DFT results

RPA@r²SCAN predicts that ScAuGa [P-6m2] has a heat of formation of -0.73 eV/atom.

DFT (LDA) predicts that ZnInSbTe [R3m] has a heat of formation of -0.14 eV/atom.

DFT-r2SCAN predicts that ZnScPdNi [F-43m] has a heat of formation of -0.58 eV/atom.

DFT-r2SCAN gives ScKSnS4 [Imma] a heat of formation of -1.23 eV/atom.

DFT-HSE06 predicts that PtAl4Ga [P4/mmm] has a heat of formation of -0.56 eV/atom.

LAK gives Sc3TlO [Pm-3m] a heat of formation of -1.38 eV/atom.

PET-OMat-S (machine-learned potential) predicts that Nb5Mn4Ru [P4/mmm] has a heat of formation of -0.15 eV/atom.

vdW-DF-cx gives Mg2IrRhZn4 [Amm2] (remark: doubtful: it includes the strain energy of another functional's geometry) a heat of formation of -0.21 eV/atom.

DFT-HSE06 gives Nb3Ta2W3 [Immm] a heat of formation of -0.04 eV/atom.

MACE-MPA-0 (machine-learned potential) predicts that Mo4CuGeC2 [P-6m2] has a heat of formation of -0.01 eV/atom.

DFT (LDA) predicts that BeSiN2 (beryllium silicon nitride) [Pca21] (remark: doubtful: it includes the strain energy of another functional's geometry) has a heat of formation of -1.46 eV/atom.

PET-OMat-S (machine-learned potential) gives V4Co5Sb5 [I-4] a heat of formation of -0.22 eV/atom.

MS-B86bl gives AuCuIn2Bi4 [P3m1] (remark: doubtful: it includes the strain energy of another functional's geometry) a heat of formation of 0.03 eV/atom.

DFT-PBEsol gives Sb6MoO12 [R-3] a heat of formation of -1.45 eV/atom.

rMS-RPBEl gives V4MnIr5 [P4/mmm] (remark: doubtful: it includes the strain energy of another functional's geometry) a heat of formation of -0.47 eV/atom.

RPA@r²SCAN gives ZrPd [P4/nmm] a heat of formation of -0.62 eV/atom. Experimentally, ZrPd (Cm) has a formation enthalpy of -122.6 kJ/mol, or -0.6353 eV/atom (high-temperature mixing calorimetry at 1400 K).